PBEsol predicts that the (0001) surface of rhombohedral Zr2Nb4Mn7 (R-3m, No. 166) (no spin) has a surface energy of 2.77 J/m2.

r2SCAN predicts that tetragonal HoMn12 (I-4m2, No. 119) (remark: 4f moments left out; the magnetic order is undecided) has a largest atomic moment of 3.78 μB, a magnetisation of 0.00 T and a size of the spin polarisation at Fermi level of 0.00 %.

r²SCAN+rVV10 predicts that orthorhombic Cu4AlP2 (Amm2, No. 38) has a density of 5.54 g/cm³, an energy above competing phases of 171 meV/atom, a cohesive energy of 4.00 eV/atom and a states at Fermi level of 0.44 per eV per atom.

r²SCAN+rVV10 predicts that monoclinic Hf2S5 (C2/m, No. 12) has a volume of 22.4 Å³/atom.

r2SCAN predicts that MgSi3 (P-3) has an energy of formation of 0.03 eV/atom.

r²SCAN+rVV10 predicts that monoclinic Ta3Te5 (C2/m, No. 12) has a density of 9.25 g/cm³, an energy above competing phases of 24 meV/atom, a cohesive energy of 5.09 eV/atom and a states at Fermi level of 0.44 per eV per atom.

r2SCAN gives monoclinic Cu2Pd3Se4 (P21, No. 4) a density of 7.56 g/cm³, a cohesive energy of 3.65 eV/atom and a states at Fermi level of 0.098 per eV per atom. As measured, Cu2Pd3Se4 (jagueite, P21/c) has a density of 8.02 g/cm³ (natural, slightly Ag-bearing, X-ray density).

r2SCAN gives YNbCo (P4/nmm) a density of 6.70 g/cm³, an energy above competing phases of 13 meV/atom, a cohesive energy of 5.17 eV/atom and a states at Fermi level of 0.70 per eV per atom.

r2SCAN gives Mn3SnC (Pm-3m) a volume of 13.7 Å³/atom.

r2SCAN gives triclinic InRuO3 (P-1, No. 2) an energy of formation of -1.27 eV/atom.

r²SCAN+U predicts that cubic LaCu3Ta2Tc2O12 (Pn-3, No. 201) has a volume of 11.3 Å³/atom.

r2SCAN predicts that orthorhombic CoAl4 (Cmmm, No. 65) has a density of 3.71 g/cm³, an energy above competing phases of 72 meV/atom, a cohesive energy of 4.05 eV/atom and a states at Fermi level of 0.20 per eV per atom.

r2SCAN predicts that orthorhombic KSnNb2N5 (Pnma, No. 62) (no spin) has a volume of 15.9 Å³/atom.

PBEsol predicts that Ni2Pd6B (Pmmm) (remark: the magnetic order is undecided) has a net moment of 0.24 μB/atom.

r²SCAN+rVV10 gives orthorhombic SnIr2O6 (Pbcn, No. 60) a density of 10.09 g/cm³, an energy above competing phases of 118 meV/atom and a cohesive energy of 5.16 eV/atom.

the learned potential PET-OMATPES, at its own relaxed structure and not DFT's predicts that Gd3GaO6 (R3m) has a volume in a learned potential, at its own relaxed structure of 13.71 Å³ per atom, a formation energy in a learned potential, at its own relaxed structures of -3.246 eV per atom and an energy above rivals in a learned potential, at its own relaxed structures of 108 meV per atom. Measurements on Gd3GaO6 (Cmc21) find a volume of 13.90 Å³/atom (293 K, diffraction).

r2SCAN gives tetragonal Sr4CuO5 (P42/mmc, No. 131) a density of 5.22 g/cm³, an energy above competing phases of 24 meV/atom and a cohesive energy of 5.08 eV/atom.

r²SCAN+U predicts that triclinic Cr2VO5 (P-1, No. 2) has an energy of formation of -2.40 eV/atom.

r²SCAN+U gives tetragonal Fe2VO4F (I41/amd, No. 141) a largest atomic moment of 3.45 μB, a magnetisation of 0.00 T and a lead of parallel spins over the best other order of -17 meV per magnetic atom.

r²SCAN with spin-orbit coupling predicts that rhombohedral TlSnO3 (R-3, No. 148) has a band gap by r2SCAN with spin-orbit coupling of 0.00 eV.

r2SCAN gives Ba3GaTiN4 (P21/c) a volume of 20.1 Å³/atom.

r²SCAN+rVV10 gives the (0 0 1) surface of triclinic CuNb2Br2F12 (P-1, No. 2) an ionization energy of 7.65 eV.

r2SCAN gives orthorhombic V2P (Pnma, No. 62) an energy of formation of -0.87 eV/atom.

r2SCAN gives Sr2Zn2SnN4 (R-3m) a net moment of 0.00 μB/atom.

HSEsol gives rhombohedral In3MoO6 (R3, No. 146) a largest atomic moment of 1.69 μB, a magnetisation of 0.00 T and a lead of parallel spins over the best other order of -7 meV per magnetic atom.

HSE06 predicts that rhombohedral LiCa3RuO6 (R-3c, No. 167) has a volume of 11.9 Å³/atom.

r2SCAN predicts that the (1 4 1) surface of monoclinic Sr3Ca5Mn8O24 (Pm, No. 6) has a surface energy of 1.29 J/m2.

r²SCAN+U gives monoclinic Mn2WO5 (C2/c, No. 15) an energy of formation of -2.13 eV/atom.

r2SCAN predicts that orthorhombic Co3Ni4 (Immm, No. 71) has a bulk modulus of 223 GPa.

r²SCAN+U predicts that cubic NaBaFe3O6 (Ia-3, No. 206) has an energy of formation of -1.84 eV/atom.

HSE06 predicts that CsInTe2 (C2/c) has a calculated band gap of 2.31 eV. As measured, CsInTe2 (I4/mcm) has a band gap of 2.16 eV.

r²SCAN+rVV10 predicts that orthorhombic BiIr2O7 (Imm2, No. 44) has a density of 9.02 g/cm³, an energy above competing phases of 129 meV/atom, a cohesive energy of 4.60 eV/atom and a states at Fermi level of 0.41 per eV per atom.